First-principles data

| Compound | Symmetry | Method | Shear modulus μ [GPa] | Young's modulus [GPa] | Negative ratio of transverse to axial strain | Mass per unit volume [g/cm^3] | K [GPa] | Universal elastic anisotropy index | observed |
|---|---|---|---|---|---|---|---|---|---|
| HfZr2Ni4Bi2Sb2 | I-42m | r2SCAN | 63.9 | 161 | 0.26 | 9.21 | 113 | 0.03 | - |
| EuCd2As2 | P-3m1 | r2SCAN+rVV10 | 32.6 | 82.2 | 0.26 | 7.10 | 56.8 | 0.14 | bulk modulus 60 GPa (powder, room-temperature synchrotron XRD in neon to 34.6 GPa) |